Computed values

formula, space group, system, method, remark, result, experiment
scheelite-type barium tungstate, I41/a, -, optB88-vdW, -, formation energy -2.92 eV/atom, formation enthalpy -1703 kJ/mol (298 K)
hexagonal close-packed zinc, -, -, DFT-LDA, -, bulk modulus 98 GPa, bulk modulus 59.8 GPa (300 K)
barium chromate (BaCrO4), Pnma, -, GGA-PBEsol, -, volume 15.0 Å³/atom, volume 15.38 Å³/atom (diffraction)
gallium trifluoride (GaF3), R-3c, on the r2SCAN structure, G₀W₀@PBE, -, calculated band gap 9.63 eV, band gap 9.6 eV (rhombohedral)
HgBaSe2, Pmc21, -, PBE+D3, -, lattice constant a 4.362 Å; lattice constant b 14.882 Å; lattice constant c 7.584 Å, "a = 4.358, b = 14.881, c = 7.59 Å (153 K, diffraction, on the paper's own axes)"
Na2Zn3Se4O12, C2/c, -, vdW-DF3-opt2, -, formation energy -1.30 eV/atom, -
cyanospinel mercuric potassium cyanide, -, -, B3LYP, -, calculated least direct gap 7.82 eV, -
potassium chloride (KCl), -, -, MS2, without LO-TO splitting, highest zone-center phonon 141 cm-1, highest zone-centre phonon 145.4 cm⁻¹
orthoferrite TbFeO3, -, -, r2SCAN+U, 4f moments left out, spin moment of Fe 3.94 μB, "ordered moment 4.8 μB (for Fe, 1.5 K, neutron diffraction)"
elpasolite CABB, -, -, r2SCAN meta-GGA, -, volume 36.5 Å³/atom, -
InHg7S6Cl5, P-1, -, r2SCAN+rVV10, -, volume 25.1 Å³/atom, "volume 25.02 Å³/atom (293 K, diffraction)"
barium zinc pyrophosphate (BaZnP2O7), P-1, -, RPBE, -, electronic permittivity 2.76, -